Compound & Space group & System & Method & Remark & Result & measured \\
\hline
BiSb$_{2}$GaTe$_{6}$ & P1, #1 & isolated sheet, 1 monolayer & HSE12s & doubtful: this k-mesh is coarse for a metal & ionization potential 5.54 eV & - \\
Ge10SiC & Cm & neutral Ge vacancy (site 2 of 10), 36-atom cell, from the pure elements & r²SCAN+SOC & doubtful: it includes the strain energy of another functional's geometry & defect formation energy 2.50 eV & - \\
NiPtFe & - & (100)-oriented film, roughly 8 angstroms thick, using the ordered phase's crystallographic axes, outermost iron atoms replaced by palladium & MS-PBEl & - & net moment 0.97 μB per atom & - \\
4H-ZnS & - & Re$_{\mathrm{Zn}}$ (site 2 of 2), substitution level 1/16 & HSE06 & - & computed widest gap near the Fermi level 1.393 eV; computed gap between filled and empty levels 0.000 eV & undoped ZnS (4H, P63mc): band gap 3.85 eV \\
GaAgTe$_{2}$ & I-42d, #122 & - & r²SCAN & - & computed band gap 0.76 eV & band gap 1.36 eV \\
perovskite YTiO3 & Pnma & P substituting for O (5-fold site), 1 in 24 & HISS & - & computed gap between filled and empty levels 1.771 eV; net spin moment of the cell 7 μB; largest spin moment on one atom 0.763 μB & - \\
Ag2AuVS4 & I-42m & neutral V-on-Au antisite, 32-atom cell & r²SCAN & - & mean outward shift of the defect site's first shell of neighbours -0.149 Å; largest shift of a host atom 0.150 Å & - \\
V4AuCuC2 & P-6m2 & neutral V vacancy (site 1 of 2), 32-atom cell, from the pure elements & r²SCAN+SOC & - & defect formation energy 3.49 eV & - \\
ordered PtSe$_{1.5}$Te$_{0.5}$ & P2$_{1}$/m, #11 & isolated sheet, 2 layers thick & r²SCAN & - & density of states within about 0.2 eV of the Fermi level 0.213 states/eV per atom & - \\
Cd$_{3}$Mg$_{2}$SSe$_{4}$ & R3m, #160 & (11-20) slab, 8.4 Å thick film & TASK & - & computed smallest direct gap 3.248 eV & - \\
Rh$_{2}$PtS$_{4}$ & I4$_{1}$/amd, #141 & Se$_{\mathrm{S}}$, substitution level 1/16 & r²SCAN & - & density of states within about 0.4 eV of the Fermi level 0.513 states/eV per atom & - \\
NbTiCAs & P-6m2, #187 & (11-20) slab, 6.5 Å thick film & r²SCAN & doubtful: it includes the strain energy of another functional's geometry & surface energy 2.28 J/m² & - \\